First-principles data

Formula; Space group; Case; Method; Remark; Result; experiment
hexagonal Ag2PbSi; P63/mmc, hexagonal; -; DFT (PBEsol); -; formation energy 0.53 eV/atom; -
PbSi9; I-4m2; -; GFN1-xTB (tight binding); -; volume 23.7 Å³/atom; -
hexagonal ordered W0.5Mo0.5Se2; P-6m2, hexagonal; (0001)-plane biaxial strain: +2.4%; PBE+D3(BJ); -; lowest optical phonon at the zone centre (negative if imaginary) 26.91 cm⁻¹; -
SrLaNi2S6; Fm-3m; -; DFT (PBEsol); -; "density 4.890 g/cm³; mean distance to the nearest neighbour 2.436 Å; lattice constant a 8.998 Å; mean distance from the Sr site to its 12 nearest neighbours 3.181 Å"; -
monoclinic ordered ZnIn0.5Al1.5O4; Cm, monoclinic; (010)-plane biaxial strain: -3%; DFT (PBE); -; mean electron effective mass 0.29 m_e; -
GaN (gallium nitride); -; -; Tersoff (force field); -; volume 11.4 Å³/atom; volume = 11.52 Å³/atom (diffraction)
hexagonal ordered MoS0.5Se0.5Te; P-6m2, hexagonal; P-6m2 configuration, 14% heteroatomic pairs; PET-OMat-S (machine-learned potential); doubtful: it includes the strain energy of another functional's geometry; energy relative to the P3m1 order -0.575 meV/atom; -
L12 Fe3Pt; Pm-3m; -; WC; -; net magnetic moment 2.10 μB/atom; saturation moment per atom = 2.2 μB (Cu3Au (L1_2) type, ordered, extrapolated to 0 K, magnetization)
ceria (CeO2); Fm-3m, cubic; -; B3LYP+D3(BJ)-ATM; -; theoretical band gap 3.94 eV; band gap = 3.2 eV (bulk)
monoclinic CoPtNi2Si4; Pm, monoclinic; -; DFT (r2SCAN); -; density of states within about 0.2 eV of the Fermi level 0.263 states/eV per atom; -
tetragonal Zr2Co2In; P4/mbm, tetragonal; -1.5% uniaxial strain parallel to [100]; DFT (PBEsol); -; "energy relative to the unstrained cell 1.460 meV/atom; uniaxial stress, positive in tension -2.017 GPa"; -
trigonal Sc2BN3; P3m1, trigonal; -; DFT (r2SCAN); -; "density 3.312 g/cm³; mean distance to the nearest neighbour 1.827 Å; lattice constant a 3.318 Å; lattice constant c 15.02 Å; mean distance from the Sc site to its 4 nearest neighbours 2.056 Å"; -